Simulation summary

Q: What does DFT-r2SCAN give for hexagonal Hf6NiAl2 (P-62m)?
A: The average volume per atom is 19.5 A^3/atom.

Q: What does DFT-PBE give for triclinic VBO3 (P-1)?
A: The average volume per atom is 8.1 A^3/atom.
As measured, VBO3 (R-3c) has a volume of 8.64 Å³/atom (diffraction).

Q: What does DFT-r2SCAN give for cubic YCo3C (Pm-3m)?
A: The average volume per atom is 12.4 A^3/atom.

Task: estimate the DFT-PBE result for hexagonal La2Mn2I (P63/mmc).
Answer: average volume per atom 26.9 A^3/atom

Q: What does DFT-r2SCAN give for orthorhombic SrRu2GeSi (Fdd2)?
A: The average volume per atom is 19.9 A^3/atom.

Task: estimate the DFT-HSE06 result for orthorhombic NaYBeS3 (Cmcm).
Answer: average volume per atom 21.2 A^3/atom

Task: estimate the r2SCAN+rVV10 result for monoclinic K2CuAuBr6 (P21/c).
Answer: average volume per atom 29.2 A^3/atom

Task: estimate the r2SCAN+U result for orthorhombic LiNiOsO4 (Imma).
Answer: average volume per atom 10.9 A^3/atom

Q: What does r2SCAN+U give for Na3MnGaO3F2 (P3m1)?
A: The average volume per atom is 11.3 A^3/atom.

Task: estimate the DFT-r2SCAN result for In7GeIrO8 (F-43m).
Answer: average volume per atom 15.4 A^3/atom

Task: estimate the HSEsol result for K2LiAlP2 (P-4m2).
Answer: average volume per atom 21.7 A^3/atom

Task: estimate the rev-vdW-DF2 result for CsScI3 (P63/mmc).
Answer: average volume per atom 39.1 A^3/atom